Calculated properties

* WRu2Pt [Amm2]: DFT (LDA) average DOS within approximately ±0.2 eV of the Fermi level 0.784 states/eV per atom
* Y3SiN [No. 63]: BLYP average DOS within approximately ±0.2 eV of the Fermi level 0.919 states/eV per atom
* ordered In0.4Al0.6P0.8Sb0.2 [No. 44]: MS1 hole effective mass (harmonic mean over directions) 0.367 mₑ
* Bi6S2Te7 [No. 12], ε_biax = -1.5% in the (100) plane: PET-MAD-S 1.6+D3(BJ) (machine-learned potential) strain-induced change in total energy 3.061 meV/atom, average in-plane stress (tensile positive) -0.970 GPa
* wolframite-type GaTaO4: DFT-PBEsol cell volume per atom 10.6 Å³ per atom
* WO3 [No. 60], ε_biax = -1% in the (001) plane: DFT-HSE06 calculated E_g (direct) 2.821 eV; vs experiment: unstrained WO3 (P21/c): smallest direct gap 3.5 eV (direct optical gap, photoelectrochemical)
* Nb5W4 [No. 139]: PBEsol+DMFT largest persistent d-electron local moment in the paramagnet 0.084 μ_B, maximum short-time (τ = 0) d-shell moment 1.718 μ_B, m*/m_band 1.055
* ordered Ca0.5Sr0.5ZnSn [No. 164]: LAK average DOS within approximately ±0.2 eV of the Fermi level 0.176 states/eV per atom
* C4H3BrN2 [No. 14]: r2SCAN+D3(BJ) cell volume per atom 12.2 Å³ per atom; vs experiment: volume 12.61 Å³/atom (193 K, diffraction)
* Ti2NbCo3 [No. 38], at 10 gigapascals: DFT-PBEsol magnetic moment per atom 0.36 μ_B/atom
* ordered Mg0.5Zn0.5GaAlO4 [No. 44], ε_biax = -0.5% in the (001) plane: DFT-HSE06 calculated electronic band gap 5.47 eV
* Ta2WN3 [No. 143], ε_biax = -1.5% in the (0001) plane: DFT-PBEsol average DOS within approximately ±0.4 eV of the Fermi level 0.414 states/eV per atom, strain-induced change in total energy 10.48 meV/atom, average in-plane stress (tensile positive) -9.915 GPa